DFT results

Task: estimate the HSE06@PBE result for a 2D slab of WMo2S6 (Cm, No. 8) (layer count 1).
Answer: ionization potential 6.01 eV

Q: What does r2SCAN+D3(BJ)-ATM give for an InGa2As3(100) slab (Imm2, No. 44) (10.2 Å thick)?
A: The specific surface energy is 0.75 J/m².

Task: estimate the r2SCAN meta-GGA result for WGeSi (Amm2, No. 38).
Answer: mean density of states in a window of roughly ±0.4 eV centred on EF 0.138 states/eV per atom

Q: What does DFT (PBEsol) give for a Cr2SbTe(11-20) slab (P-6m2, No. 187) (8.0 Å thick)?
A: The work function Φ is 4.46 eV.

Task: estimate the DFT (PBEsol) result for the neutral O self-interstitial (O_i) in Zn2GaAl3O8 (R-3m, No. 166) (periodic cell with 28 atoms).
Answer: largest displacement of a host atom 0.598 Å

Q: What does PBEsol+D3 give for a Mg3ZnS4(11-20) slab (R-3m, No. 166) (3.6 Å thick)?
A: The ionization potential is 6.24 eV.

Q: What does PET-OMat-S (machine-learned potential) give for a Sr4In2PN(010) slab (Amm2, No. 38) (5.9 Å thick)?
A: The specific surface energy is 0.60 J/m².

In experiments on MoSi2 (I4/mmm), the formation enthalpy is -132 kJ/mol, or -0.455 eV/atom (298 K, Knudsen effusion).
Task: estimate the DFT (PBEsol) result for β-MoSi2 (P6222).
Answer: ΔEf -0.58 eV atom⁻¹

Q: What does HSE06@PBE give for a film with its surfaces parallel to the (110) planes of CdSe (cadmium(II) selenide) (thickness of about 13 Å, with substitution of the outermost Se by S)?
A: The calculated min. direct gap is 1.774 eV.

Task: estimate the r2SCAN meta-GGA result for rock-salt VO (Fm-3m).
Answer: mean density of states in a window of roughly ±0.4 eV centred on EF 1.198 states/eV per atom

Q: What does SevenNet-0 (machine-learned potential) give for a neutral P-on-Al antisite defect (P_Al) in InAlAsP (P3m1, No. 156) (supercell size: 36 atoms, reference: pure elements)?
A: The energy of formation is 1.67 eV.

Task: estimate the DFT-LDA result for the (11-20) surface of Zn2SeTe (R3m) (4.2 Å film).
Answer: specific surface energy 0.36 J/m²

Q: What does DFT (PBEsol) give for substitutional Mo on the In site (Mo_In) in InGaO3 (R32, No. 155) (on 1 of 8 sublattice sites)?
A: The total spin moment per cell is 2.926 μ_B.

Task: estimate the DFT (PBEsol) result for a neutral O vacancy (site 1 of 6) in Hf3ZrO8 (Pmm2) (48-atom cell).
Answer: largest displacement of a host atom 0.160 Å

Q: What does DFT (PBE) give for a TiSnS4(110) slab (Imma, No. 74) (7.6 Å thick)?
A: The specific surface energy is 0.25 J/m².

Q: What does HSE06@PBE give for substitutional C on the N site (C_N) (next to 3 Ge) in Ge5SiN8 (I-4, No. 82) (on 1 of 16 sublattice sites)?
A: The calculated E_LUMO − E_HOMO is 2.277 eV, the total spin moment per cell is 1 μ_B and the maximum site-projected spin moment is 0.237 μ_B.

Task: estimate the DFT (PBE) result for TaNb3V2N6 (P3m1, No. 156).
Answer: ΔEf -1.12 eV atom⁻¹

Experiment gives YNiSb (F-43m) a = 6.312 Å (diffraction).
Task: estimate the DFT (PBEsol) result for half-Heusler YNiSb.
Answer: lattice constant a 6.272 Å, ρ 7.252 g cm⁻³, nearest-neighbor distance averaged over all atoms 2.716 Å and mean Y–neighbor distance (4 nearest neighbors) 2.716 Å

Task: estimate the DFT (PBE) result for a neutral Cu-on-Lu antisite in LuCu5 (F-43m) (24-atom cell).
Answer: mean density of states in a window of roughly ±0.4 eV centred on EF 0.437 states/eV per atom

Task: estimate the DFT (PBEsol) result for In2Ga2AlP5 (Cm, No. 8).
Answer: atomic volume 22.2 Å³ per atom

Q: What does DFT-LDA give for the (010) surface of Zr3TiN2 (Amm2) (15.4 Å film)?
A: The mean density of states in a window of roughly ±0.2 eV centred on EF is 0.778 states/eV per atom.

Q: What does r2SCAN meta-GGA give for an YSc2InN4(100) slab (I4/mmm, No. 139) (9.3 Å thick)?
A: The nearest-neighbor distance averaged over all atoms is 2.238 Å, the slab thickness between the outermost nuclei is 7.202 Å and the minimum distance between any two atoms is 2.163 Å.

Measurements on LaPd3 (Pm-3m) find a = 4.226 Å (295 K).
Task: estimate the r2SCAN meta-GGA result for L12 LaPd3 (Pm-3m, No. 221).
Answer: lattice constant a 4.203 Å

Q: What does DFT (PBEsol) give for Mg2CdZnS4 (Pm, No. 6)?
A: The polycrystalline transverse sound velocity is 2.461 km/s and the θD^el is 293.1 K.

Task: estimate the TPSS result for a neutral As-on-Nb antisite defect (As_Nb) (site 2 of 2) in NbMoAs2 (P-3m1, No. 164) (periodic cell with 32 atoms).
Answer: mean density of states in a window of roughly ±0.4 eV centred on EF 0.476 states/eV per atom

Q: What does WC give for a Cu3Sn(0001) slab (P63/mmc, No. 194) (4.3 Å thick)?
A: The mean density of states in a window of roughly ±0.2 eV centred on EF is 0.477 states/eV per atom.

Task: estimate the SevenNet-l3i5 (machine-learned potential) result for LiLa2TaO6 (P21/c).
Answer: K0 100 GPa

Task: estimate the DFT (PBEsol) result for In2AlGa3As6 (C2).
Answer: atomic volume 24.4 Å³ per atom

Q: What does DFT (PBEsol) give for a NbMo5(010) slab (Cmmm, No. 65) (8.9 Å thick)?
A: The work function Φ is 4.64 eV.

Task: estimate the DFT (PBE) result for a CoAgIr(100) slab (Imm2, No. 44) (4.0 Å thick).
Answer: work function Φ 3.84 eV

Task: estimate the DFT (PBEsol) result for a ZrMoN2(11-20) slab (P-6m2, No. 187) (7.3 Å thick).
Answer: mean density of states in a window of roughly ±0.2 eV centred on EF 0.609 states/eV per atom

Q: What does PBE+D3(BJ) give for a tetragonal silicon(IV) sulfide(110) slab (13.3 Å thick)?
A: The ionization potential is 6.67 eV.